RbSrRhF₆ (space group #149) / PET-MAD-S 1.6 (machine-learned potential) / heat of formation -2.84 eV per atom
Zn₅SeTe₄ (space group #119) / PET-OMat-S (machine-learned potential) (remark: without LO-TO splitting) / ω_max(Γ) 201 cm^-1
K₃H₂F (space group #139) / SevenNet-0 (machine-learned potential) / elastic stiffness c44 9.24 GPa / νH 0.295 / longitudinal sound speed in the polycrystalline material 4.681 km s⁻¹ / vt (polycrystal) 2.524 km s⁻¹ / θD from the mean sound velocity 302.1 K
TaNi₂ (space group #65) / HSE12 / V/N 12.8 A^3/atom [measured: TaNi2 (I4/mmm): volume 13.23 Å³/atom (diffraction)]
HfAuCu (space group #129) / DFT-PBEsol / direction-averaged ωp 2.921 eV / unscreened plasma energy in the basal plane 3.265 eV / unscreened plasma frequency along c 2.069 eV / (ρλ)_avg over directions 22.56 10⁻¹⁶ Ω m² / ρ0λ within the basal plane 18.16 10⁻¹⁶ Ω m² / product of resistivity and electron mean free path along the c direction 43.75 10⁻¹⁶ Ω m²
CuAuZnSnSe4 (space group I-4) / TPSSh / V/N 24.8 A^3/atom
CdTiO₃ (space group #36) / vdW-DF2 / heat of formation -2.50 eV per atom [measured: CdTiO3 (phase not stated): formation enthalpy -1231.8 kJ/mol, or -2.5535 eV/atom (298 K)]
YAlSbAsO8 (space group I-4m2) / DFT-r2SCAN / electron effective mass 0.40 mₑ
Sr₄AsI₅ (space group #12) / DSH / theoretical smallest direct gap 3.638 eV
NbNiSi (space group #189) / HSE12s+SOC / theoretical energy band gap 0.00 eV
Ga₆P₂As₃Sb (space group #156), on the lattice of Al6P2As3Sb / DFT-r2SCAN / average nearest-neighbor distance 2.436 Å / average Ga-site bond length (4 nearest neighbors) 2.467 Å
Al₂SbBi (space group #122) / DFT (LDA) / heat of formation -0.05 eV per atom
CsRbIn₂Cl₆ (space group #8) / DFT-r2SCAN (remark: without LO-TO splitting) / ω_max(Γ) 310 cm^-1
Hf2InN (space group R3m) / DFT-HSE06 / softest optical mode frequency at q = 0 (negative if unstable) 78.68 cm^-1
Ga₂AlIn₂As₅ (space group #160) / DFT-r2SCAN / crystal density 5.114 g/cm^3 / average nearest-neighbor distance 2.500 Å / lattice parameter along the a axis 4.131 Å / c-axis length 50.81 Å / average As-site bond length (4 nearest neighbors) 2.535 Å
Ca₄Au (space group #221), on the lattice of Ca4Ni / DFT-PBEsol / electronic density of states near the Fermi level (within about 0.2 eV) 0.981 states/eV per atom / direction-averaged ωp 3.102 eV / (ρλ)_avg over directions 26.28 10⁻¹⁶ Ω m²